DFT results

compound & symmetry & system & theory & remark & result & lab value \\
\hline
Ge2STe & Cm & neutral Te-on-S antisite (site 1 of 2), 32-atom cell & GGA-PBEsol & - & average outward displacement of the defect's nearest neighbors 0.199 angstrom; largest atomic shift in the host crystal 0.223 angstrom & - \\
ordered In0.5Ga0.5N & Pmn2_1 & (100) face, 5.0 Å film & HSE06@PBE & - & computed electronic band gap 1.64 eV & In0.5Ga0.5N (alloy, wurtzite, P63mc): band gap = 1.75 eV (film, 295 K, optical absorption) \\
1T-HfSe2 & - & 2D slab, 4 layers & r2SCAN+rVV10 & - & electron affinity 5.12 eV & - \\
NaLi6Sc & R-3m & (10-10) face, 5.8 Å film & GGA-PBEsol & - & work function Φ 2.81 eV & - \\
Ga5AlAs4Sb2 & P1 & Ge substitutional on Ga (Ge_Ga) (site 3 of 5), 1 in 10 & WC & doubtful: it includes the strain energy of another functional's geometry & ΔE_sub 0.82 eV & - \\
Be5Zr & P6/mmm & - & GGA-PBE & - & mean atomic volume 10.4 A^3/atom & - \\
BePdF6 & R-3 & Cu substitutional on Pd (Cu_Pd), 1 in 4 & LAK & - & total magnetization of the cell 2.993 Bohr magnetons; largest local magnetic moment (spin contribution) 1.194 Bohr magnetons & - \\
InAl2Sb3 & P3m1 & (11-20) face, 6.7 Å film & PET-MAD-S 1.6 (machine-learned potential) & - & surface energy σ 0.59 J/m2 & - \\
LaNi2Si2 & I4/mmm & (100) surface, 4.1 Å film & GGA-PBEsol & - & surface energy σ 1.61 J/m2 & - \\
tetragonal GeAs & - & (100) face, 16.8 Å film & WC & - & work function Φ 4.83 eV & - \\
WSeTe & P6_3mc & - & rVV10 & - & mean atomic volume 23.8 A^3/atom & - \\
MoO2 & Fd-3m & (001) surface, 8.1 Å film & GGA-PBEsol & - & IP 4.36 eV & - \\
CdI2-type MnI2 & - & 2D slab, 3 layers & WC & not the ground state & total magnetic moment per atom 1.67 μB/atom & - \\
TiNbCu2 & P4mm & (110) face, 8.8 Å film & GGA-PBEsol & - & computed electronic band gap 0.00 eV & - \\
ordered KCl0.5Br0.5 & R-3m & (11-20) face, 4.5 Å film & HSE06@PBE & - & computed smallest direct gap 5.385 eV & - \\
NbMoCN & P3m1 & (11-20) face, 5.9 Å film & r²SCAN & - & work function Φ 3.69 eV & - \\